First-principles data

FePd15O16 (space group Fmmm) was studied in r2SCAN+U, where its B_0 equals 177 GPa.

Mg2NiGa (space group P63/mmc) was studied in r2SCAN, where its E_f equals -0.26 eV/atom.

Within r2SCAN+U, Pt2TiO6 (space group P42/mnm) is found to have a net spin moment of 0.00 μ_B/atom.

Within r2SCAN+U, ScWO4 (space group Cmmm) is found to have a shear modulus G of 102 GPa and a tensile modulus of 264 GPa.

Be3Si2O7 (space group R32) was studied in r2SCAN, where its volume equals 10.8 Å³/atom.

a (10-11)-oriented Mn3Pt surface (space group P63/mmc) was studied in r2SCAN, where its E_vac − E_F equals 3.95 eV.

Within r2SCAN, CoRu2B (space group Pnma) is found to have a largest atom-resolved magnetic moment of 1.49 μ_B, a net magnetization of 0.00 T, a spin polarization ratio at the Fermi energy (absolute value) of 0.00 % and a FM stabilisation energy against the most favourable competing order of -18 meV per magnetic atom.

Within r2SCANh, BaSrAuSb (space group P4/nmm) is found to have an E_f of -1.11 eV/atom.

Within r2SCAN, CuHgZnAlSe4 (space group I-4) (temperature: 300) is found to have a maximum directional lattice thermal conductivity at room temperature from the Boltzmann transport equation with r2SCAN of 2.38 W/(m K), a Tr(κ_L)/3 of the isotopically pure material at room temperature (BTE, r2SCAN functional) of 2.21 W/(m K), a r2SCAN four-phonon scattering fraction for heat-carrying modes at room temperature of 21 %, a r2SCAN BTE mean free path Λ_50 at 50% thermal conductivity accumulation at room temperature of 125.0 nm, a lattice thermal conductivity along the a axis at room temperature from the Boltzmann transport equation with r2SCAN of 2.38 W/(m K) and a lattice thermal conductivity along the b axis at room temperature (BTE, r2SCAN) of 2.38 W/(m K).

Within r2SCAN+rVV10, γ-Si3N4 (space group Fd-3m) is found to have a volume of 8.2 Å³/atom. Experiment gives Si3N4 (P63/m) a volume of 10.39 Å³/atom (200 K, diffraction).

Within r2SCAN, Cu6Zn6Al (space group Fmm2) is found to have a volume of 12.7 Å³/atom.

Within r2SCAN, Pr2Fe2O3Te2 (space group I4/mmm) is found to have an E_f of -2.01 eV/atom.

Within r2SCAN, a (011)-oriented KInTe surface (space group Pnma) is found to have a surface energy γ of 0.20 J m⁻².

Within HSE06, Ca3Hg3Sb4 (space group I-43d) is found to have a theoretical lowest direct bandgap of 0.90 eV.

Ag2MgSnTe4 (space group I-4) was studied in r2SCAN, where its B_0 equals 40 GPa.

SmAcBe2O5 (space group Cc) was studied in r2SCAN, of the electrons alone, at long wavelengths, where its linear birefringence equals 0.056 and its optical index n equals 2.007.

Within Boltzmann equation in r2SCAN+rVV10, Sr9Mg4AgBi9 (space group Pmc21) (temperature: 300) is found to have a mean relative phonon linewidth at room temperature (dispersion-corrected r2SCAN) of 2.5 % and a proportion of κ_lat due to interband phonon tunnelling at room temperature (r2SCAN with vdW interactions) of 24 %.

Ti4TeO11 (space group P-1) (elements: Te and Ti) was studied in HSE06, where its lowest Te–Ti antisite pair formation energy equals 0.96 eV.

Within HSE06, DyInI3Br (space group P-1) (remark: 4f levels left out) is found to have a theoretical electronic band gap of 3.23 eV.

LuBiCl6 (space group R3) was studied in Meep, on r2SCAN with the gap of HSE06, where its WGP extinction ratio at 193 nm equals 52.0 dB and its wire-grid polarizer transmittance at 193 nm equals 28 %.

LaSbSiO6 (space group P6322) was studied in r2SCAN, quasi-harmonic to first order, where its mean linear thermal expansion coefficient at room temperature from r2SCAN equals 4.1 ppm/K, its mean linear CTE (300–1000 K, r2SCAN) equals 5.4 ppm/K, its average Grüneisen parameter at room temperature (r2SCAN) equals 0.84 and its thermal pressure coefficient αK_T at room temperature calculated with r²SCAN equals 1.93 MPa/K.

Ge2Nb2N5 (space group P-3m1) was studied in r2SCAN, where its ρ equals 6.38 g/cm^3, its atomization energy per atom equals 5.57 eV/atom and its DOS(E_F) equals 0.134 per eV per atom.

HfPt2Be8 (space group R3m) (temperature: 300) was studied in Boltzmann equation in PET-MAD, on a structure that the potential relaxed and DFT didn't, where its off-diagonal share of the lattice thermal conductivity at room temperature in an MLIP-based BTE calculation equals 4.26 %, its 4-phonon scattering normalised by total scattering for heat-transporting modes at room temperature (phonon Boltzmann equation, MLFF) equals 6.1 %, its phonon mean free path at 50% cumulative lattice thermal conductivity at room temperature (BTE, machine-learning potential) equals 51.6 nm, its 300 K lattice thermal conductivity (LTC) along a from the Peierls–Boltzmann equation using a machine-learned potential equals 5.47 W/(m K), its lattice thermal conductivity along the b axis at room temperature from the Boltzmann transport equation with a machine-learning potential equals 5.47 W/(m K) and its lattice thermal conductivity along [001] at room temperature obtained by solving the BTE with MLIP force constants equals 4.95 W/(m K).

Within HSE06, WAsS (space group R-3m) is found to have a theoretical electronic band gap of 0.75 eV.